Computed values

r2SCAN run on C4 Ta1 V2 W1 (P3m1) finished: formation enthalpy = -0.21 eV per atom
PET-MAD-S 1.6 (machine-learned potential) run on Y3AgAu2Cu3In3 (Imm2) finished: formation enthalpy = -0.49 eV per atom
HSE06 run on Cu3 Ir2 Mo3 (Amm2) (remark: doubtful: it includes the strain energy of another functional's geometry) finished: formation enthalpy = 0.21 eV per atom
r2SCAN run on barium monoferrite (BaFe2S4) (I4/m) finished: formation enthalpy = -1.19 eV per atom
r²SCAN+D3(BJ) run on Ag1 Sc1 Se3 Zn1 (Cm) finished: formation enthalpy = -0.99 eV per atom
MACE-MPA-0 (machine-learned potential) run on As1 Ba1 In1 O6 Sr1 (F-43m) finished: formation enthalpy = -2.17 eV per atom
r2SCAN run on Ca1 Ge1 O3 (R-3) finished: formation enthalpy = -2.45 eV per atom [experiment: Ca1 Ge1 O3 (P-1): formation enthalpy = -1280 kJ/mol (298 K, thermochemical tables)]
PBEsol run on C5 Nb1 W4 (Amm2) finished: formation enthalpy = -0.23 eV per atom